Simulation summary

According to GW (G₀W₀@r2SCAN), Al$_{2}$PbZrO$_{6}$ (space group R3, #146) has a calculated E$_{g}$ (direct) of 5.388 eV and a median optical excitation energy of 10.16 eV.
According to DFT-PBEsol, Ta$_{6}$Al$_{7}$ (space group R$\bar{3}$m, #166) (-3% uniaxial strain along [11-20]) has a volume per atom of 15.7 Å3/atom.
According to BEEF-vdW, Kr (space group Fm$\bar{3}$m, #225) has a volume per atom of 51.6 Å3/atom.
According to DFT-PBEsol, HfFeRhTl (space group F$\bar{4}$3m, #216) (remark: without LO-TO splitting) has a highest phonon wavenumber at q = 0 (without LO–TO splitting) of 199 cm⁻¹.
At the HSE03 level, TmMn2Ge2 (space group I4/mmm) (+3% biaxial strain in the (110) plane) shows a total magnetic moment per atom of 1.92 μB/atom.
At the DFT (r2SCAN) level, W$_{2}$AlC (space group P6$_{3}$/mmc, #194) shows a theoretical density of 12.81 g/cm^3, a mean nearest-neighbor separation of 2.286 Å, an a-axis length of 2.985 Å, a lattice parameter c of 13.66 Å and a ⟨d$_{NN}$⟩ (W site, 3-fold coordination) of 2.122 Å.
At the DFT-PBEsol level, MgHg2ZnTe4 (space group P-4m2) (remark: without LO-TO splitting) shows a highest phonon wavenumber at q = 0 (without LO–TO splitting) of 269 cm⁻¹.
At the rVV10 level, C26H10F2N4S2 (space group P-1) (at 3 GPa) (remark: doubtful: the cell isn't fully relaxed) shows a volume per atom of 9.7 Å3/atom. As measured, C26H10F2N4S2 (P-1) at ambient pressure has a volume of 11.63 Å³/atom (298 K, diffraction).
At the r2SCAN+rVV10 level, LiCoCl$_{3}$ (space group Cmc2$_{1}$, #36) (spins alternating (001) planes) shows a largest atomic spin magnetic moment of 2.577 μ_B.
At the DFT (r2SCAN) level, NiO2F (space group C2221) (remark: without LO-TO splitting) shows a highest phonon wavenumber at q = 0 (without LO–TO splitting) of 1075 cm⁻¹.
At the DFT (LDA) level, C$_{3}$H$_{20}$N$_{4}$S$_{10}$ (space group Fmm2, #42) (remark: doubtful: it includes the strain energy of another functional's geometry) shows an enthalpy of formation of -0.37 eV atom⁻¹.
According to DFT-PBEsol, ThBi (space group Imma) has a bulk modulus K of 73 GPa.